Simulation summary

| crystal | symmetry | system | lab value | functional | remark | magnetic moment [Bohr magnetons per atom] |
|---|---|---|---|---|---|---|
| RbCrS2 | R3m | - | - | HISS | - | 0.75 |
| rhombohedral CsFeF₆ | No. 166 | - | - | r²SCAN+rVV10 | - | 0.38 |
| trigonal SnVS₃Se | No. 156 | - | - | hybrid DFT (HSE06) | - | 0.17 |
| tetragonal PtCoNi₂Si₂ | No. 99 | at the lattice parameters of PtPdNi₂Si₂ | - | SCAN | - | 0.15 |
| corundum-type vanadium(III) oxide | No. 167 | - | - | DFT (LDA) | - | 0.49 |
| LuMn2O6 | P-31m | - | - | hybrid DFT (HSE06) | - | 0.56 |
| NiRhF6 | R-3 | +1.2% biaxial strain in the (0001) plane | - | DFT (r2SCAN) | - | 0.38 |
| Ca3Fe2PbO9 | P-3m1 | - | - | DFT (PBEsol) | - | 0.39 |
| MnIn2S2Se2 | P1 | on the lattice of MnGa2S2Se2 | - | r²SCAN+rVV10 | - | 0.71 |
| tetragonal Fr₂MnI₂Cl₄ | No. 139 | -1% (001) biaxial strain | - | TASK | - | 0.33 |
| orthorhombic SmYO₂Br₂ | No. 74 | - | - | M05-2X | - | 0.83 |
| hexagonal Cr₃N | No. 187 | - | - | r²SCAN-L | - | 0.28 |
| cubic CoZn | No. 221 | - | - | AM05 | doubtful | 0.30 |
| R-phase bismuth ferrite | - | biaxially strained by +2% in the (101̄0) plane, cell otherwise fixed | BiFeO3 (perovskite): saturation moment per atom = 0.01 μB (in a saturating field, 5 K, weak ferromagnetism of canted antiferromagnet, epitaxial film, SQUID magnetometry) | MS-B86bl | - | 0.00 |
| monoclinic HfVI₆ | No. 12 | biaxially strained by +1.5% in the (0001) plane, cell otherwise fixed | - | HSE06+D3(BJ) | - | 0.00 |
| CuCrSe2 | R3m | at 5 GPa | - | HSE12 | - | 0.75 |
| tetragonal MnPt₈ | No. 139 | - | - | HSEsol | - | 0.75 |
| tetragonal BaMo₂O₄ | No. 141 | at the lattice parameters of CaMo₂O₄ | - | DFT (PBEsol) | - | 0.00 |
| tetragonal MoRu₂Co | No. 123 | at the lattice parameters of TaRu₂Co | - | DFT (PBEsol) | - | 0.00 |
| Pt7Ni2 | P-31m | at 2.5 GPa | - | PBEsol+SOC | - | 0.31 |
| rhombohedral ordered Ti₀.₂Hf₀.₈ | No. 166 | - | - | hybrid DFT (HSE06) | - | 0.80 |
| cubic MnCo₂Ge | No. 225 | biaxially strained by -4.5% in the (001) plane, cell otherwise fixed | unstrained MnCo2Ge (Fm-3m): saturation moment per atom = 1.25 μB (polycrystal, 4.2 K, magnetisation at 70 kOe) | DFT (LDA) | - | 1.22 |
| Pt2Ni3 | R-3m | - | - | optB88-vdW | - | 0.49 |
| tetragonal LaPdMnGe₂ | No. 119 | -1% (110) biaxial strain | - | DFT (PBEsol) | - | 0.73 |